BaHg₂F₆ in P6̄, No. 174 by r2SCAN meta-GGA => V/N 14.2 A^3/atom
Au₂BeAl in P2₁, No. 4 by DFT (PBE) => V/N 15.1 A^3/atom
Tl2HgZnF6 in R-3 by r2SCAN meta-GGA => mass density 8.22 g/cm^3, E_compound − E_competing phases 7 meV/atom, E_coh 3.18 eV per atom
Be3N2 in R3m by HSE06 hybrid DFT => calculated E_gap 4.03 eV [measured: Be3N2 (Ia-3): band gap 3.8 eV (film, ellipsometry)]
AlWO₄ in C2/m, No. 12 by HSE06 hybrid DFT => ΔE_f -2.52 eV per atom
NaMgAlN₂ in P2/m, No. 10 by r2SCANh => calculated E_gap 3.31 eV
ZrSe₂S in P2₁/m, No. 11 by HSE06 hybrid DFT => calculated E_gap 1.45 eV
Ca₃Ni₂Be₂P₄ in P3̄m1, No. 164 by r2SCAN meta-GGA => V/N 17.0 A^3/atom
LaSbAs in Cmce by r2SCAN+rVV10 => calculated E_gap 0.00 eV
AgYTe₂ in P3m1, No. 156 by r2SCAN+rVV10 => mass density 5.99 g/cm^3, E_compound − E_competing phases 31 meV/atom, E_coh 4.18 eV per atom [measured: density 6.6 g/cm³ (trigonal, CuScS2 type, X-ray)]
C14 CeOs₂ by DFT (PBE) => magnetic moment 0.00 Bohr magnetons per atom
MgIr₂O₆ in C2/m, No. 12 by r2SCAN meta-GGA => calculated smallest direct band-gap energy E_g,dir 0.31 eV